* La5Fe2B6 (R-3m, #166): r²SCAN atomic volume 17.4 Å³ per atom
* TiVPt2 (P4/mmm, #123): r²SCAN atomic volume 14.9 Å³ per atom
* TaNb4W3 (Pmna): r²SCAN atomic volume 17.1 Å³ per atom
* ScW4O12 (C2/m, #12): r2SCAN+U atomic volume 12.4 Å³ per atom
* Hf2Ir3In2 (R-3m): r²SCAN atomic volume 18.8 Å³ per atom
* Na3Ce2CdS6 (C2/m): r²SCAN atomic volume 23.3 Å³ per atom
* Pt13Ag3 (Amm2, #38): r²SCAN atomic volume 15.6 Å³ per atom
* Nb2Ir2In (P4/mbm, #127): r²SCAN atomic volume 17.5 Å³ per atom
* Ra3PbO4 (C2/m): r²SCAN atomic volume 22.7 Å³ per atom
* YbHfRh2 (P4/mmm, #123): r²SCAN atomic volume 18.3 Å³ per atom
* Sr2GeSb2 (P21/c, #14): r2SCAN+rVV10 atomic volume 32.2 Å³ per atom
* AuGaTe (P21/c, #14): r2SCAN+rVV10 atomic volume 25.0 Å³ per atom
* Cs4GeSiS6 (Cm, #8): r2SCAN+rVV10 atomic volume 32.9 Å³ per atom
* CsCa(NO2)3 (R3, #146): r²SCAN atomic volume 15.4 Å³ per atom
* MgSnSb2 (I-42d, #122): r2SCAN+rVV10 atomic volume 34.3 Å³ per atom
* Mg8Ag2Sn (Imm2, #44): r²SCAN atomic volume 21.2 Å³ per atom
* Ta4WRu (P4/mmm): r²SCAN atomic volume 16.8 Å³ per atom
* La3CoAg (Pnma, #62): r²SCAN atomic volume 28.4 Å³ per atom
* C6H15Cl3N3Sc (P21/m, #11): r2SCAN+rVV10 atomic volume 10.9 Å³ per atom [experimental value: volume 11.37 Å³/atom (150 K, diffraction)]
* MgTi5O10 (P21/m): r2SCAN+U atomic volume 11.6 Å³ per atom
* CsRbHBr3 (Cmcm): r2SCAN+rVV10 atomic volume 38.6 Å³ per atom
* Rb5Tl9 (P-62m): r²SCAN atomic volume 40.0 Å³ per atom
* CsGaUBr6 (P-31c, #163): r2SCAN+U atomic volume 44.6 Å³ per atom
* Sc2GaAl3 (Pmm2, #25): r²SCAN atomic volume 18.0 Å³ per atom